Simulation summary

r²SCAN+rVV10 predicts that ScSn2TaO6 (space group Pc) has an energy of formation of -2.58 eV per atom. r²SCAN gives Be4Cl3F5 (space group P1, No. 1) a density of 2.03 g/cm³, an energy above competing phases of 31 meV/atom and a cohesive energy of 4.71 eV/atom. r²SCAN predicts that AgTaCl6 (space group R-3, No. 148) has a volume of 25.1 Å³ per atom. PBE predicts that Gd2FeIr3 (space group R-3m, No. 166) has a density of 14.70 g/cm³, an energy above competing phases of -41 meV/atom, a cohesive energy of 6.40 eV/atom and a states at Fermi level of 0.77 per eV per atom. HSE06 gives CaMgN2 (space group P63/mmc, No. 194) an energy of formation of -0.44 eV per atom. r²SCAN+rVV10 gives Si2B11O10S7 (space group P3, No. 143) a volume of 13.2 Å³ per atom. HSE06 gives CdP2 (cadmium diphosphide) (space group Pna21, No. 33) a calculated band gap of 2.11 eV. Experiment gives CdP2 (phase not stated) a band gap of 2.02 eV. r²SCAN+U predicts that K2HgNiF6 (space group Fm-3m) has a largest atomic moment of 1.73 μB, a magnetisation of 0.00 T and a lead of parallel spins over the best other order of -11 meV per magnetic atom. r²SCAN predicts that WMn3B4 (space group Cm, No. 8) has a net moment of 0.90 μB per atom. DD-r²SCANH with spin-orbit coupling predicts that NaLaSe2 (space group R-3m, No. 166) has an excess of the least direct gap over the band gap by DD-r2SCANH of 0.57 eV. DD-r²SCANH with spin-orbit coupling gives NaBeSb (space group P-6m2, No. 187) a calculated band gap of 0.81 eV. r²SCAN+rVV10 gives K2Mg(CO3)2 (space group R-3m) a density of 2.86 g/cm³, an energy above competing phases of -16 meV/atom and a cohesive energy of 5.40 eV/atom. In experiments on it, the density is 2.671 g/cm³ (single crystal). PBE gives Ta3Rh4Sn (space group P4/mmm, No. 123) a net moment of 0.00 μB per atom. r²SCAN+U gives CaTiSiO5 (calcium titanosilicate) (space group C2/c, No. 15) a volume of 11.5 Å³ per atom. When it is measured, the volume is 11.43 Å³/atom (diffraction). r²SCAN predicts that RuP4 (ruthenium tetraphosphide) (space group C2221, No. 20) has a calculated band gap of 0.95 eV. In experiments on RuP4 (r, CdP4 type, P21/c), the band gap is 0.38 eV (powder, 300 to 500 K, thermal gap, twice the resistivity activation energy, resistivity vs temperature). HSE06 predicts that BaGeB2O6 (space group P1) has a calculated band gap of 6.47 eV.